Computed values

With vdW-DF, we obtain for Fe2PtPd (P4/mmm) (+0.8% biaxial strain in the (001) plane) a magnetic moment of 1.7 μ_B/atom. Calculations on tetragonal Sc4HfNbCo6 (I4/mmm) with r2SCAN meta-GGA yield a magnetic moment of 0.3 μ_B/atom. Calculations on triclinic Cu3Nb2O8 (P-1) with vdW-DF-cx (remark: not the ground state) yield a magnetic moment of 0.0 μ_B/atom. Calculations on orthorhombic IrPt2Ni (Pmmm) with DFT-LDA yield a magnetic moment of 0.0 μ_B/atom. Calculations on rhombohedral Ta2W3Mn (R-3m) with WC yield a magnetic moment of 0.3 μ_B/atom. With PBEsol+SOC, we obtain for trigonal BaRuFeO6 (P312) (remark: doubtful) a magnetic moment of 0.0 μ_B/atom. With PBE0, we obtain for LiFeO6Cl (P312) a magnetic moment of 0.2 μ_B/atom. With r2SCAN0, we obtain for GdTaO4 (P2/c) (-1% biaxial strain in the (001) plane) a magnetic moment of 1.2 μ_B/atom. In experiments on unstrained GdTaO4 (C2/c), the saturation moment per atom is 1.147 μB (powder, saturating magnetisation at 2 K and 9 T). With vdW-DF-cx, we obtain for MnO (Cmc21) (-3% biaxial strain in the (001) plane, other dimensions held) a magnetic moment of 0.0 μ_B/atom. Calculations on tetragonal manganese gallium selenide (MnGa2Se4) (I-4) (-3.6% (001) biaxial strain, out-of-plane dimension fixed) with DFT (PBEsol) yield a magnetic moment of 0.7 μ_B/atom. Calculations on hexagonal Ni2Co3Pd (P-6m2) ((11-20) biaxial strain, ε = -1.5%) with vdW-DF-C09 yield a magnetic moment of 1.1 μ_B/atom. With r2SCAN+rVV10, we obtain for Mn2CoIn (F-43m) (-1% biaxial strain in the (111) plane) (remark: not the ground state) a magnetic moment of 2.0 μ_B/atom. Experiment gives unstrained Mn2CoIn (F-43m) a saturation moment per atom of 0.475 μB (polycrystal, 5 K, SQUID). Calculations on cubic MnFe2Ga (Fm-3m) (keeping the MnFe2Si lattice) with HSE06 hybrid DFT yield a magnetic moment of 2.4 μ_B/atom. With HSE06 hybrid DFT, we obtain for ErScO2 (R-3m) a magnetic moment of 0.7 μ_B/atom. With HISS, we obtain for orthorhombic Ca2VO3 (Immm) (+0.8% uniaxial strain parallel to [010]) a magnetic moment of 0.0 μ_B/atom. With HISS, we obtain for monoclinic VF2Cl2 (P2/c) (at 1.5 gigapascals) a magnetic moment of 0.2 μ_B/atom. Calculations on tetragonal Y6Co4NiPd (I4/mmm) (+1.2% uniaxial strain parallel to [100]) with HISS yield a magnetic moment of 0.2 μ_B/atom. With HSE06 hybrid DFT, we obtain for monoclinic MoPt2S6 (C2/m) a magnetic moment of 0.2 μ_B/atom. Calculations on cubic Co3PtN (Pm-3m) ((001) biaxial strain, ε = -2%) with r2SCAN meta-GGA yield a magnetic moment of 1.1 μ_B/atom. With PBEsol+SOC, we obtain for Hf2FeCu (Fm-3m) a magnetic moment of 0.1 μ_B/atom. With HSE06 hybrid DFT, we obtain for cubic Gd3ScC (Pm-3m) (keeping the Gd3ScO lattice) (remark: doubtful) a magnetic moment of 4.7 μ_B/atom. Calculations on L12-ordered Fe3Pt ((110) biaxial strain, ε = -2.4%) with LDA (VWN) yield a magnetic moment of 2.1 μ_B/atom. As measured, unstrained Fe0.75Pt0.25 (Pm-3m) has a saturation moment per atom of 2.15 μB. Calculations on Rh2FeAl (P4/mmm) with DFT (PBEsol) yield a magnetic moment of 1.0 μ_B/atom. With HSE06 hybrid DFT, we obtain for tetragonal MnZnGe (P4/nmm) (remark: not the ground state) a magnetic moment of 1.3 μ_B/atom.